Computed values

We ran GGA-PBEsol on Sr2HfTiO6 (P4/mmm) (-1% biaxial strain in the (001) plane) and found that its E_strain is 3.588 meV per atom and its mean in-plane stress σ_∥ (positive = tensile) is -4.323 GPa. We ran PET-OMat-S+D3(BJ) (machine-learned potential) on PtO2 (P63mc) (-3% uniaxial strain along [1-100]) and found that its E_strain is 10.19 meV per atom and its σ (uniaxial, tension positive) is -8.878 GPa. We ran HSE06@PBE on Bi6Te5Se (P3m1) (remark: doubtful: the k-points may have missed a band edge, or a crossing of bands) and found that its calculated band-gap energy is 0.15 eV. We ran r²SCAN on ordered Hf0.2Zr0.8N (Immm, No. 71) and found that its atomic volume is 12.0 Å^3/atom. When Pb2BiAsS6 (C2/m, No. 12) is calculated with GGA-PBE, the ρ_calc is 5.889 g cm⁻³, the mean nearest-neighbour distance is 2.577 Å, the lattice parameter a is 11.75 Å, the b lattice parameter is 7.094 Å, the unit-cell parameter c is 7.088 Å and the interaxial angle β in the conventional cell is 121.8 degrees. When Al4Se3S (P3m1) (-0.8% biaxial strain in the (0001) plane) is calculated with GW (G0W0 from PBE), the calculated band-gap energy is 2.17 eV. When ordered Hf0.5Ti0.5O2 (I-4m2, No. 119) is calculated with vdW-DF-cx (remark: without LO-TO splitting), the top zone-centre optical mode is 686 1/cm. We ran GGA-PBE on InGa3O6 (Cm) (-3% uniaxial strain along [001], other dimensions held) and found that its E_strain is 8.895 meV per atom and its σ (uniaxial, tension positive) is -7.703 GPa. We ran GGA-PBEsol on ordered Ba0.5Sr0.5TiO3 (I4mm, No. 107) and found that its energy per atom referenced to the Pmm2 atomic arrangement is 6.891 meV per atom. When La3HgN (Pm-3m) (at 1 GPa) is calculated with r²SCAN, the atomic volume is 26.2 Å^3/atom. We ran GGA-PBEsol on rock-salt NaF (Fm-3m) and found that its ρ_calc is 2.806 g cm⁻³, its mean nearest-neighbour distance is 2.316 Å, its lattice parameter a is 4.632 Å and its ⟨d_NN⟩ (F site, 6-fold coordination) is 2.316 Å. In the lab, it shows a density of 2.79 g/cm³ (cubic, single crystal, 298 K) and a = 4.614 Å (halite type). We ran GGA-PBEsol on Si3Ge3N8 (Pm) and found that its atomic volume is 11.4 Å^3/atom. When ordered Ta0.25Nb0.75S2 (Cmmm, No. 65) is calculated with MACE-MPA-0 (machine-learned potential), the shear modulus (VRH average) is 45.09 GPa and the E_VRH is 117.0 GPa. We ran MACE-MPA-0 (machine-learned potential) on BiCoO3 (R3c, No. 161) ((0001) biaxial strain, ε = +1%) and found that its atomic volume is 12.9 Å^3/atom. We ran HSE06@PBE on ordered MgSn0.5Ge0.5O3 (R3, No. 146) and found that its calculated band-gap energy is 5.16 eV. We ran GGA-PBEsol on ordered Mg0.5Cd0.5Al2O4 (F-43m, No. 216) (lattice fixed to that of MgZnAl4O8) (remark: doubtful) and found that its hole eff. mass (directional harmonic avg.) is 1.109 mₑ. We ran PET-OMat-S (machine-learned potential) on Rh2Co4Ni (Imm2) (-2.4% biaxial strain in the (100) plane, other dimensions held) and found that its E_strain is 18.97 meV per atom and its mean in-plane stress σ_∥ (positive = tensile) is -11.09 GPa. When GeSi2O6 (C2) (+1.5% biaxial strain in the (010) plane) is calculated with GW (G0W0 from PBE), the calculated band-gap energy is 7.37 eV. We ran PBEsol+U on Ti3VO8 (C222) and found that its net magnetization is 0.08 μ_B/atom. When cubic BaF2 (Fm-3m, No. 225) is calculated with HSE06@PBE, the calculated band-gap energy is 8.65 eV. When it is measured, the band gap is 10.5 eV. We ran DFT-LDA on PdReTe4 (P-3m1, No. 164) (under 1.5 GPa) and found that its calculated band-gap energy is 0.00 eV. We ran GGA-PBE on PdMg2 (Fm-3m, No. 225) and found that its density of states within about 0.2 eV of the Fermi energy is 0.329 states/eV per atom and its average v_F is 10.06 10⁵ m/s. We ran GGA-PBEsol on CdMnSeTe (Cm, No. 8) (remark: doubtful: the gap is so narrow that the bands may be inverted) and found that its electron effective mass is 0.87 mₑ. We ran GGA-PBE on ZrNbCN (P4/mmm) (+3.6% biaxial strain in the (001) plane) and found that its density of states within about 0.2 eV of the Fermi energy is 0.381 states/eV per atom and its average v_F is 7.568 10⁵ m/s.